Calculated properties

| compound | symmetry | theory | remark | computed energy band gap [eV] | measured |
|---|---|---|---|---|---|
| Sc2ZnGe2 | P4/mbm | hybrid DFT (HSE06) | - | 0.00 | - |
| orthorhombic PdMgCsF₆ | Imma, #74 | DFT (r2SCAN) | - | 0.98 | - |
| RbAgGa2Cl8 | P-3 | hybrid DFT (HSE06) | - | 4.61 | - |
| berlinite (AlPO₄) | - | GW (G0W0@r2SCAN) | - | 9.70 | AlPO4 (phase not stated): optical gap = 8.1 eV |
| orthorhombic Ga₂BaSi₂ | Pnma, #62 | hybrid DFT (HSE06) | - | 0.00 | - |
| rhombohedral ZrMgP₂ | R3̄m, #166 | hybrid DFT (HSE06) | - | 0.00 | - |
| monoclinic Fe₂KRbCl₆ | C2/c, #15 | r2SCAN+U+rVV10 | - | 3.09 | - |
| cubic AlCoNb₆ | Pm3̄, #200 | DFT (r2SCAN) | - | 0.00 | - |
| triclinic AuI₃ | P1̄, #2 | hybrid DFT (HSE06) | - | 0.70 | - |
| CdGeIrO6 | P-31c | hybrid DFT (HSE06) | - | 1.65 | - |
| C13H14FNO2S2Si | P-1 | hybrid DFT (HSE06) | - | 3.83 | - |
| cubic K₂RbAs | Fm3̄m, #225 | hybrid DFT (HSE06) | - | 1.48 | - |
| monoclinic GaHgCl₃ | P2₁, #4 | hybrid DFT (HSE06) | - | 3.71 | - |
| monoclinic GeSb | C2/m, #12 | hybrid DFT (HSE06) | - | 0.41 | - |
| monoclinic TcBa₃LiO₆ | C2/c, #15 | hybrid DFT (HSE06) | - | 1.46 | - |
| trigonal NaGd(SO₄)₂·H₂O | P3₂21, #154 | hybrid DFT (HSE06) | - | 7.75 | - |
| MnSO4·H2O | C2/c | hybrid DFT (HSE06) | - | 5.64 | - |
| tetragonal RuCrO₄ | I4₁md, #109 | hybrid DFT (HSE06) | - | 0.70 | - |
| tetragonal NpMg₃N₄ | I4/mmm, #139 | hybrid DFT (HSE06) | - | 2.39 | - |
| tetragonal AlPt₂ScCa | I4̄m2, #119 | DFT (r2SCAN) | - | 0.00 | - |
| Ba2Al6O11 | Pnnm | DFT (r2SCAN) | - | 4.99 | - |
| triclinic C₂₀H₈F₁₂N₂O₈Ru₂ | P1̄, #2 | r2SCAN+rVV10 | - | 0.53 | - |
| Rb3K3HgBr8 | R-3m | r2SCAN+rVV10 | - | 2.69 | - |
| trigonal SnAl₂Ga₃La₃O₁₄ | P321, #150 | hybrid DFT (HSE06) | - | 5.54 | - |
| monoclinic TmHo₂K₃Se₆ | C2/m, #12 | hybrid DFT (HSE06) | 4f levels left out | 2.74 | - |
| triclinic C₈H₆N₄ | P1̄, #2 | hybrid DFT (HSE06) | - | 4.21 | - |
| MnPO4 | Pnma | hybrid DFT (HSE06) | - | 2.55 | - |
| monoclinic InTl₃Li₂Br₆ | C2/m, #12 | hybrid DFT (HSE06) | - | 2.29 | - |
| V3Ge | P4/mmm | DFT (r2SCAN) | - | 0.00 | V3Ge (Pm-3n): band gap = 0 eV (a metal, no gap) |
| hexagonal PdMg₃Y₃Si₂ | P6̄2m, #189 | DFT (r2SCAN) | - | 0.00 | - |
| Pd6Au5In | Immm | DFT (r2SCAN) | - | 0.00 | - |
| LaWN3 | R3m | hybrid DFT (HSE06) | - | 1.48 | LaWN3 (R3c): band gap = 1.2 eV (powder) |